DFT results

Compound & Symmetry & Case & Method & Remark & Calculated direct gap E$_{g}$,dir [eV] & experiment \\
\hline
ZnSr$_{2}$N$_{2}$ & I4/mmm & +2% biaxial strain in the (100) plane & GW (G0W0 from PBE) & - & 1.420 & - \\
InAl3O6 & R3 & +1.6% biaxial strain in the (0001) plane & HSE06@PBE & - & 5.236 & - \\
ordered Cd$_{0.5}$Zn$_{0.5}$F$_{2}$ & Cmmm & -1% uniaxial strain along [100] & HSE06@PBE & - & 5.337 & - \\
Na$_{2}$H$_{2}$OSe & Pm & at 12 GPa & HSEsol & - & 3.631 & - \\
ordered Si$_{0.5}$Ge$_{0.5}$ & P3m1 & at 2 GPa & PBEsol & - & 0.435 & - \\
ordered Mg$_{0.75}$Zn$_{0.25}$O & Pm$\bar{3}$m & at 10 GPa & GW (G0W0 from PBE) & - & 6.121 & - \\
BN & P-6m2 & - & rev-vdW-DF2 & - & 4.408 & BN (hexagonal (layered), P63/mmc): smallest direct gap 6.42 eV (film, 300 K, photocurrent excitation spectroscopy) \\
wurtzite CdO & P63mc & -1% biaxial strain in the (0001) plane & PBE+SOC & doubtful: the gap is so narrow that the bands may be crossed or inverted & 0.030 & unstrained CdO (rock salt, Fm-3m): smallest direct gap 2.3 eV \\